antifluorite Li2O, biaxially strained by +1.6% in the (110) plane
functional: r²SCAN+D3(BJ)-ATM
volume: 8.0 Å³ per atom
measured: unstrained Li2O (Fm-3m): volume 8.18 Å³/atom (diffraction)

Pb4Ir2Pt2C3N in Fmmm, orthorhombic
functional: hybrid DFT (HSE06)
volume: 19.0 Å³ per atom

γ-GaSe in R3m, +0.8% uniaxial strain along [11-20]
functional: BEEF-vdW
volume: 27.4 Å³ per atom
measured: unstrained GaSe (P63/mmc): volume 24.24 Å³/atom (diffraction)

RbTlCuAuI4 in C2, monoclinic, uniaxial strain ∥ [100]: +1%
functional: PET-OMat-S (machine-learned potential)
volume: 43.1 Å³ per atom